First-principles data

PBE+D3(BJ) predicts that antimony replacing molybdenum in WMoS3Se [P3m1] (1 in 4) (remark: doubtful) has a net spin moment of the cell of 1 μB.

LDA gives a (0001)-oriented ScSn3 surface [P6_3/mmc] (5.6 Å film) a work function of 4.39 eV.

r2SCAN predicts that Hf5NbC6 [C2/m] has a density of states within about 0.4 eV of the Fermi level of 0.164 states/eV per atom.

r2SCAN+D3(BJ) predicts that KRbAgAlF6 [F-43m] (remark: doubtful: it includes the strain energy of another functional's geometry) has a formation energy of -3.08 eV/atom.

PET-OMat-S (machine-learned potential) predicts that a neutral Cd-on-Zn antisite in Cd2MgZnS3Te [Pm] (32-atom cell, from the pure elements) has a formation energy of 0.36 eV.

PBE gives a (001)-oriented Pd2GeSi surface [P2_1/m] (18.9 Å film) a work function of 4.46 eV.

r2SCAN+D3(BJ) gives rhombohedral Sb2Se3 a calculated smallest direct gap of 0.148 eV. As measured, Sb2Se3 (phase not stated) has a smallest direct gap of 1.17 eV (polycrystal, stoichiometric).

PBEsol predicts that the (010) surface of HfZr2Ni3Al3 [Amm2] (5.9 Å film) has a surface energy of 2.36 J/m2.

PBEsol predicts that the (110) surface of MnPtSb [F-43m] (6.5 Å film) has a magnetic moment of 1.34 μB/atom.

PBE predicts that a (11-20)-oriented InGaAsSb surface [P3m1] (8.7 Å film) has an ionization potential of 4.91 eV.

LDA predicts that cadmium replacing gallium in GaAs (1 in 16) (remark: doubtful: it includes the strain energy of another functional's geometry) has a substitution energy of 1.03 eV.

PBEsol gives tin replacing antimony in Ba2SrPt3Sb3 [R32] (1 in 12) a density of states within about 0.4 eV of the Fermi level of 0.556 states/eV per atom.

WC predicts that GeSi2O6 [C2] has a volume of 12.4 Å³/atom.

PBE+D3 predicts that a (11-20)-oriented InN surface (5.4 Å film) (remark: doubtful: it includes the strain energy of another functional's geometry) has a surface energy of 1.52 J/m2.

r2SCAN gives Co3Ir6Ag2Cu [Pm] (remark: doubtful: it includes the strain energy of another functional's geometry) an energy of mixing from Co9Ag2Cu and Ir9Ag2Cu in the Pm structure of -1.315 meV/atom.

PBEsol gives the (10-10) surface plane of fully lithiated graphite (LiC6) (3.7 Å film) a work function of 6.27 eV.

LDA predicts that a (11-20)-oriented PdAuAl4 surface [R-3m] (8.5 Å film) has a work function of 4.67 eV.

LDA gives gallium replacing silicon in α-cristobalite SiO2 [P4_12_12] (1 in 8) a net spin moment of the cell of 0.983 μB and a largest spin moment on one atom of 0.114 μB.

HSE03 gives a (001)-oriented wolframite-type ScTaO4 surface [P2/c] (7.6 Å film) an electron affinity of 3.11 eV.

LDA predicts that a neutral As-on-Al antisite in zinc-blende AlAs [F-43m] (32-atom cell, As-rich) (remark: doubtful: it includes the strain energy of another functional's geometry) has a formation energy of 1.32 eV.

revPBE predicts that a (100)-oriented t-HfO2 surface (3.5 Å film) (remark: doubtful: it includes the strain energy of another functional's geometry) has a surface energy of 0.66 J/m2.

optB86b-vdW gives a neutral silicon-site vacancy (site 5 of 5) in Ge7Si5 [R3] (24-atom cell, Ge-rich) (remark: doubtful: it includes the strain energy of another functional's geometry) a formation energy of 2.41 eV.

PBEsol predicts that α-Zr [P63/mmc] has a lattice constant a of 3.178 Å and a lattice constant c of 5.116 Å. Experiment gives it a = 3.231 Å (α, hP2).

LDA predicts that a sheet of Hf2TaS2Se4 [Cm] (1 layer) has a calculated band gap of 0.00 eV.

PBE predicts that a neutral oxygen-site vacancy (next to 2 Ga and 1 Sc) in ScGa3O6 [Cm] (30-atom cell) has a mean outward shift of the defect site's first shell of neighbours of -0.056 Å and a largest shift of a host atom of 0.569 Å.

PBEsol predicts that C49-TiSi2 has a volume of 14.0 Å³/atom. Experimentally, TiSi2 (Fddd) has a volume of 14.14 Å³/atom (diffraction).

HSE06@PBE gives Cd3SeTe2 [Imm2] a calculated smallest direct gap of 1.209 eV.

PBE gives a (010)-oriented AgInSn surface [Amm2] (5.2 Å film) a work function of 4.06 eV.

MS2 gives beta-W-type Nb3In a density of states within about 0.4 eV of the Fermi level of 1.303 states/eV per atom.

MACE-MPA-0 (machine-learned potential) gives a (11-20)-oriented CdZnSSe surface [R3m] (4.1 Å film) a surface energy of 0.18 J/m2.

r2SCAN gives a neutral nitrogen-site vacancy (next to 4 Hf and 2 Ti) in Hf3TiN4 [Pm-3m] (32-atom cell) a density of states within about 0.4 eV of the Fermi level of 0.365 states/eV per atom.

PBEsol gives In2SeS [Pmn2_1] a shear modulus (Hill average) of 19.86 GPa, a Young's modulus (Hill average) of 49.54 GPa, a Poisson's ratio (Hill average) of 0.247, a longitudinal speed of sound in a polycrystal of 3.193 km/s and a transverse speed of sound in a polycrystal of 1.850 km/s.